DFT results

Within DFT-PBE, perovskite-type LaRh3B (+1.5% uniaxial strain along [001]) is found to have a calculated band-gap energy of 0.00 eV. As measured, unstrained LaRh3B (Pm-3m) has a band gap of 0 eV (a metal, no gap).
Within PBE+D3(BJ), HfSSe (P3m1) (+1.5% biaxial strain in the (0001) plane) (remark: without LO-TO splitting) is found to have a highest optical phonon frequency at Γ of 295 cm^-1.